With DFT (PBEsol), we obtain for TaCu in R-3m a lattice constant a of 2.754 Å, a c of 13.65 Å, a density ρ of 13.58 g cm⁻³, an avg. NN distance r_NN of 2.754 Å and a minimum nearest-neighbour distance of 2.754 Å.

With r2SCAN meta-GGA, we obtain for an Y substitutional on La (YLa) in RbLaS₂ in R-3m (sublattice concentration 1/7) a lattice constant a of 4.282 Å, a c of 22.98 Å, an average distance from the dopant site to its 6 nearest neighbors of 2.805 Å and an atomic volume change ΔΩ/Ω_0 of -1.593 %.

Calculations on Cl substituting for S in 1T-HfS2 in P-3m1 (25% Cl) with PBE+D3(BJ) yield a lattice constant a of 3.553 Å, a c of 5.860 Å, an average distance from the dopant site to its 3 nearest neighbors of 2.625 Å and an atomic volume change ΔΩ/Ω_0 of -1.345 %.

Calculations on Hf₄CN₃ in C2/m with DFT (PBE) yield a lattice constant a of 10.71 Å, a b-axis lattice constant of 3.228 Å, a c of 5.590 Å, a density ρ of 13.41 g cm⁻³, an avg. NN distance r_NN of 2.268 Å and an interaxial angle β in the conventional cell of 99.97 deg.

In experiments on NaBi (P4/mmm), a = 3.47, c = 4.81 Å (NaBi type). Calculations on NaBi in P4/mmm with DFT (PBE) yield a lattice constant a of 3.438 Å and a c of 4.904 Å.

With PBE+D3(BJ), we obtain for a Br substitutional on S (Br_S) (site 2 of 4) in Mo₃VS₈ in P-6m2 (x_Br = 4.17%) a lattice constant a of 3.150 Å, a c of 24.06 Å, an average distance from the dopant site to its 3 nearest neighbors of 2.529 Å and an atomic volume change ΔΩ/Ω_0 of 0.983 %.

With PBE+D3(BJ), we obtain for a Br substitutional on I (BrI) (next to 3 Mn) in PbMnI₄ in R-3m (sublattice concentration 1/16) a lattice constant a of 4.245 Å, a c of 41.73 Å, an average distance from the dopant site to its 3 nearest neighbors of 2.774 Å and an atomic volume change ΔΩ/Ω_0 of -0.961 %.

With DFT (PBEsol), we obtain for Ge substituting for As in K3As in P63/mmc (1 in 6) a lattice constant a of 5.782 Å, a c of 10.34 Å, an average distance from the dopant site to its 11 nearest neighbors of 3.645 Å and an atomic volume change ΔΩ/Ω_0 of 2.503 %.

Calculations on AuCdSn2 in P-3m1 with DFT (PBEsol) yield a lattice constant a of 4.497 Å, a c of 5.596 Å, a density ρ of 9.263 g cm⁻³, an avg. NN distance r_NN of 2.820 Å and a minimum nearest-neighbour distance of 2.798 Å.

With PBE+D3(BJ), we obtain for a P substitutional on S (PS) (next to 3 Hf) in HfSnS₄ in P-3m1 (sublattice concentration 1/16) a lattice constant a of 3.636 Å, a c of 11.36 Å, an average distance from the dopant site to its 3 nearest neighbors of 2.577 Å and an atomic volume change ΔΩ/Ω_0 of -1.717 %.

Calculations on an Al substitutional on Zn (AlZn) (site 2 of 5) in CdZn₅O₆ in P3m1 (sublattice concentration 1/20) with DFT (PBEsol) yield a lattice constant a of 3.258 Å, a c of 16.17 Å, an average distance from the dopant site to its 4 nearest neighbors of 1.811 Å and an atomic volume change ΔΩ/Ω_0 of -0.182 %.

Calculations on a P substitutional on O (PO) in α-Rh₂O₃ (x_P = 16.7%) with DFT (PBE) yield a lattice constant a of 5.343 Å, a c of 14.54 Å, an average distance from the dopant site to its 4 nearest neighbors of 2.185 Å and an atomic volume change ΔΩ/Ω_0 of 9.517 %.

With DFT (PBEsol), we obtain for HfZrO4 in P21/m a lattice constant a of 6.267 Å, a b-axis lattice constant of 3.571 Å, a c of 6.269 Å, a density ρ of 8.440 g cm⁻³, an avg. NN distance r_NN of 2.065 Å and an interaxial angle β in the conventional cell of 110.6 deg.

Calculations on a Mn substitutional on Mo (MnMo) (site 1 of 2) in MoN in P6₃/mmc (x_Mn = 6.25%) with DFT (PBEsol) yield a lattice constant a of 2.827 Å, a c of 11.28 Å, an average distance from the dopant site to its 6 nearest neighbors of 2.143 Å and an atomic volume change ΔΩ/Ω_0 of -0.735 %.

Calculations on ordered In₀.₅Al₀.₅P₀.₅Sb₀.₅ in R3m with DFT (PBE) yield a lattice constant a of 4.312 Å and a c of 21.00 Å.

With DFT (PBEsol), we obtain for ordered Ge₂.₅Si₀.₅N₄ in R-3m a lattice constant a of 5.765 Å, a c of 14.10 Å, a density ρ of 6.180 g cm⁻³, an avg. NN distance r_NN of 1.907 Å and an average distance d_avg from Ge to the 4 nearest atoms of 1.944 Å.

Calculations on a Pd substitutional on Ni (PdNi) in K₂NiAs₂ in C2/c (sublattice concentration 1/6) with DFT (PBE) yield a lattice constant a of 6.617 Å, a b-axis lattice constant of 14.21 Å, a c of 5.835 Å, an average distance from the dopant site to its 4 nearest neighbors of 2.535 Å and an atomic volume change ΔΩ/Ω_0 of 1.278 %.

Experiment gives KF (Fm-3m) a = 5.34 Å (298 K) and a density of 2.481 g/cm³ (cubic). Calculations on rock salt KF with r2SCAN meta-GGA yield a lattice constant a of 5.318 Å, a density ρ of 2.565 g cm⁻³, an avg. NN distance r_NN of 2.659 Å and an average distance d_avg from K to the 6 nearest atoms of 2.659 Å.

Calculations on GeSi₃C₃Sn in Cm with DFT (PBEsol) yield a lattice constant a of 12.55 Å, a b-axis lattice constant of 3.397 Å, a c of 5.891 Å and an interaxial angle β in the conventional cell of 116.1 deg.

With DFT (PBE), we obtain for a N substitutional on O (NO) in ordered Mg₀.₂₅Zn₀.₇₅O in I222 (doped at 1 in 16, biaxially strained by -1.5% in the (100) plane) a lattice constant a of 4.545 Å, a b-axis lattice constant of 4.718 Å, a c of 9.087 Å, an average distance from the dopant site to its 4 nearest neighbors of 1.980 Å and an atomic volume change ΔΩ/Ω_0 of 0.120 %.

With DFT (PBEsol), we obtain for a vanadium substitutional on W in double perovskite Sr₂NiWO₆ in I4/m (sublattice concentration 1/4) a lattice constant a of 5.496 Å, a c of 7.789 Å, an average distance from the dopant site to its 6 nearest neighbors of 1.890 Å and an atomic volume change ΔΩ/Ω_0 of -2.320 %.

Calculations on Ag₂CuSn in Pmn2₁ with DFT (PBEsol) yield a lattice constant a of 4.597 Å, a b-axis lattice constant of 4.975 Å, a c of 5.868 Å, a density ρ of 9.848 g cm⁻³, an avg. NN distance r_NN of 2.804 Å and a minimum nearest-neighbour distance of 2.795 Å.

With DFT (PBEsol), we obtain for a Si substitutional on Sb (SiSb) (site 5 of 6) in ordered In₀.₅Al₀.₅Sb in P3m1 (sublattice concentration 1/18) a lattice constant a of 4.463 Å, a c of 21.84 Å, an average distance from the dopant site to its 4 nearest neighbors of 2.515 Å and an atomic volume change ΔΩ/Ω_0 of -1.539 %.

With DFT (PBEsol), we obtain for a Zr substitutional on In (ZrIn) (site 2 of 3) in ordered Ga₀.₅In₁.₅O₃ in R3 (sublattice concentration 1/12) a lattice constant a of 5.402 Å, a c of 14.27 Å, an average distance from the dopant site to its 6 nearest neighbors of 2.120 Å and an atomic volume change ΔΩ/Ω_0 of 0.939 %.

With DFT (PBE), we obtain for AgCuIn₄ in I422 a lattice constant a of 6.870 Å, a c of 5.571 Å, a density ρ of 7.966 g cm⁻³, an avg. NN distance r_NN of 2.887 Å and a minimum nearest-neighbour distance of 2.785 Å.

With DFT (PBE), we obtain for HfTaN₂ in P-6m2 a lattice constant a of 3.043 Å and a c of 5.571 Å.

With DFT (PBEsol), we obtain for HfWO₅ in Pmc2₁ a lattice constant a of 3.750 Å, a b-axis lattice constant of 6.199 Å and a c of 11.43 Å.

With DFT (PBE), we obtain for an Al substitutional on Ge (AlGe) in CdGeN₂ in P3m1 (doped with 25% aluminum, biaxially strained by +1% in the ordered crystal's own (0001) plane) a lattice constant a of 3.360 Å, a c of 5.785 Å, a ⟨d_NN⟩ at the dopant site of 1.820 Å and an atomic volume change ΔΩ/Ω_0 of -0.509 %.

With DFT (PBE), we obtain for a (010)-cut slab of NbWMo (approximately 9 Å thick, indexed in the unit cell of the ordered structure) a lattice constant a of 3.209 Å, a b-axis lattice constant of 13.61 Å, an avg. NN distance r_NN of 2.724 Å and a thickness between the outermost atoms of 6.867 Å.

Calculations on TiAlAs in Fdd2 with DFT (PBE) yield a lattice constant a of 5.053 Å, a b-axis lattice constant of 8.891 Å, a c of 8.542 Å, a density ρ of 5.184 g cm⁻³, an avg. NN distance r_NN of 2.648 Å and a minimum nearest-neighbour distance of 2.643 Å.

With DFT (PBEsol), we obtain for TiNbCu2 in P2/m a lattice constant a of 4.786 Å, a b-axis lattice constant of 2.652 Å, a c of 8.840 Å, a density ρ of 7.927 g cm⁻³, an avg. NN distance r_NN of 2.642 Å and an interaxial angle β in the conventional cell of 90.11 deg.

Calculations on a Fe substitutional on Mn (FeMn) in MgMnO₂ in C2/m (sublattice concentration 1/8) with r2SCAN meta-GGA yield a lattice constant a of 5.218 Å, a b-axis lattice constant of 3.044 Å, a c of 5.304 Å, an average distance from the dopant site to its 6 nearest neighbors of 2.181 Å and an atomic volume change ΔΩ/Ω_0 of -0.498 %.